Crystal; Symmetry; Case; experiment; Method; Remark; Atomic volume [Å³/atom]
ZnAlBO4; I-4; +0.8% biaxial strain in the (001) plane; -; r²SCAN+D4; -; 10.1
YCd5; F-43m; -; -; BLYP; -; 26.2
Hf2Se; P63/mmc; -; -; HISS; -; 20.7
AuO; P42/mmc; -; -; r²SCAN+D4; -; 15.0
Ti3Ta3Al2C4; P-3m1; -; -; DFT-PBEsol; -; 12.8
Zn2SnO4; Cmmm; -; -; hybrid DFT (HSE06); -; 11.7
W2MoS5Se; Cm; -; -; SCAN+rVV10; -; 18.5
Ba3P2O2Te6; P-3m1; -; -; MACE-MPA-0+D3(BJ) (machine-learned potential); -; 32.8
Zr5Mo; C2/m; -; -; DFT (r2SCAN); -; 21.8
LuAl; Pm-3m; -; -; DFT-PBEsol; -; 20.8
VSn2S3Se3; R3; -; -; r²SCAN+D3(BJ); -; 23.1
YTlSSe; P-6m2; -; -; hybrid DFT (HSE06); -; 27.7
c-TiS2; -; -; TiS2 (C2/m): volume = 39.12 Å³/atom (diffraction); DFT (r2SCAN); -; 19.7
CsO3Cl; R3m; -; volume = 19.67 Å³/atom (298 K, diffraction); DFT (r2SCAN); -; 19.4
KRb3Pd2H4; Amm2; -1.6% uniaxial strain along [010]; -; DFT-PBEsol; -; 22.0
Al3BN2P2; P-4m2; at 8 GPa; -; PET-OMAD-S+D3(BJ) (machine-learned potential); -; 12.0
NaLi2LaSb2; P-3m1; -; -; DFT-PBEsol; -; 23.8
CaRh3InGe; P-6m2; -; -; PET-MAD-S 1.6 (machine-learned potential); -; 18.6
2-MnP4; P-1; -2% biaxial strain in the (010) plane; unstrained MnP4 (P-1): volume = 14.61 Å³/atom (diffraction); MACE-MPA-0+D3(BJ) (machine-learned potential); -; 13.5
Pb2TiSiO6; P4/mmm; -; -; DFT (r2SCAN); -; 11.3
Ba2LaRuO6; P-1; -; volume = 15.59 Å³/atom (diffraction); hybrid DFT (HSE06); not the ground state; 15.5
NaK3TiS4; P-43m; -; -; DFT-PBEsol; -; 43.3
CsKPbF6; P3m1; -3% biaxial strain in the (0001) plane; -; OFR2; -; 17.2
LaGa2Cu3O6; C2/m; -; -; DFT (r2SCAN); -; 12.9
ScGaAl2N4; P-42m; +1.5% biaxial strain in the (001) plane; -; DFT (r2SCAN); -; 11.8
Na3SbS4; I-43m; -; Na3SbS4 (P-421c): volume = 23.39 Å³/atom (diffraction); DFT (LDA); -; 21.4
Hg2PCl2; C2/m; -; -; DFT-PBEsol; -; 23.4
InAlSe3; C2/m; at 3 GPa; -; SevenNet-l3i5+D3(BJ) (machine-learned potential); -; 23.4
Al4NP3; Amm2; -0.75% biaxial strain in the (001) plane; -; DFT-PBEsol; -; 17.4
Ti3AlC2N2; P3m1; -; -; AM05; -; 11.1
BaCa2Br6; P-31m; -1.2% uniaxial strain along [0001]; -; hybrid DFT (HSE06); -; 37.3
chalcopyrite-type CuPN2; -; -; -; GAM; -; 10.0